ottemannite Sn2S3 (Pnma) by B3LYP (remark: it relaxed far from the starting structure) => V/N 29.3 Å³/atom [experiment: volume = 23.28 Å³/atom (diffraction)]
gray antimony (Sb) by HSE06+D3 => V/N 28.6 Å³/atom [experiment: volume = 30.21 Å³/atom (299 K, diffraction)]
TiAl3-type VPt3 by DFT-LDA => V/N 14.1 Å³/atom [experiment: volume = 14.36 Å³/atom (diffraction)]
W18O49 (P2/m) by MS2 => spin magnetic moment μS on the tungsten atom 0.00 μB
cubic SrCl2 by vdW-DF-cx => frequency of the q = 0 transverse optical mode 143 1/cm [experiment: zone-centre TO phonon = 141 cm⁻¹ (fluorite, F1u mode, infrared)]
O'3-NaNiO2 (C2/m) by r²SCAN+U => spin magnetic moment μS on the nickel atom 0.99 μB [experiment: ordered moment = 1 μB (monoclinic Jahn-Teller distorted layered structure, powder, for Ni, neutron diffraction)]
Cs2Hg3S4 (Ibam) by HSE06, corrected for spin-orbit coupling => calculated electronic band gap 2.80 eV [experiment: band gap = 2.8 eV]
cubic perovskite RbCaF3 by revTPSS => V/N 18.0 Å³/atom [experiment: volume = 17.56 Å³/atom (diffraction)]
triphylite (LiFePO4) by DFT (PBE) => V/N 10.6 Å³/atom [experiment: volume = 10.41 Å³/atom (diffraction)]
spinel ZnCr2Se4 by vdW-DF-cx => cell length a 10.467 Å [experiment: a = 10.498 Å (cubic spinel, 300 K, X-ray diffraction)]
Cs3Sb2Br9 (P-3m1) by B3LYP => calculated electronic band gap 3.19 eV [experiment: optical gap = 2.3 eV (trigonal)]
alpha-Fe by LAK => spin magnetic moment μS on the iron atom 3.02 μB [experiment: ordered moment = 2.18 μB (for Fe, spin moment, 3d plus 4s, neutron diffraction)]
CuSe3Br (Pmna) by vdW-DF-cx => cell length a 14.340 Å, b 4.385 Å, length of lattice vector c 7.662 Å [experiment: a = 14.363, b = 4.488, c = 7.696 Å (diffraction, on the paper's own axes)]
AlB2-type CrB2 (P6/mmm) by BEEF-vdW => cell length a 2.961 Å, length of lattice vector c 3.060 Å [experiment: a = 2.969, c = 3.066 Å (θ, AlB2 type)]
xenotime YPO4 (I41/amd) by SCAN => heat of formation -3.34 eV atom⁻¹
LiCrGe2O6 (P21/c) by AM05 => bulk modulus 101 GPa
UB4 (P4/mbm) by r²SCAN+D3 => heat of formation -0.56 eV atom⁻¹ [experiment: formation enthalpy = -245.7 kJ/mol (298 K)]
Ca2CuO3 (Immm) by HSEsol => calculated electronic band gap 3.14 eV [experiment: band gap = 1.7 eV (electron spectroscopy)]
rock-salt RbF by HSE06 hybrid DFT => V/N 23.0 Å³/atom [experiment: volume = 22.43 Å³/atom (diffraction)]
ulexite (NaCaB5O6(OH)6·5H2O) by B3LYP => bulk modulus 30 GPa
alpha-KHF2 (I4/mcm) by rev-vdW-DF2 => calculated electronic band gap 7.02 eV
Fe3Al2Si3O12 (Ia-3d) by BEEF-vdW (remark: in its own antiferromagnetic order) => magnetization M 0.00 μ_B/atom
C15b ZrNi5 by r²SCAN0 => cell length a 6.752 Å [experiment: a = 6.707 Å (AuBe5 type, powder)]
wurtzite CdSe by rVV10 => G (polycrystalline average) 12.7 GPa, polycrystalline Young's modulus E 34.9 GPa, Poisson's ratio (polycrystalline average) 0.374, elastic tensor component C11 63.8 GPa, elastic tensor component C12 39.8 GPa, elastic tensor component C13 33.5 GPa [experiment: shear modulus = 15.3 GPa, Young's modulus = 42.17 GPa (polycrystal, 295 K, from pulse-echo speeds of sound), Poisson's ratio = 0.38 (polycrystal, 295 K, from pulse-echo speeds of sound), C11 = 74.6 GPa, C12 = 45.2 GPa (hexagonal, point group 6mm, single crystal), C13 = 39.3 GPa (at room temperature, on a single crystal)]